DFT results

crystal & space group & expt. & theory & volume [Å³ per atom] \\
\hline
RbEuS2 & #166 & volume 28.12 Å³/atom (293 K, diffraction) & GGA-PBEsol & 28 \\
LuPdAl & #189 & - & GGA-PBEsol & 19 \\
Sr2SO5 & #5 & - & MS1 & 16 \\
SbAsO3 & #14 & volume 16.33 Å³/atom (diffraction) & MACE-MPA-0+D3(BJ) (machine-learned potential) & 16 \\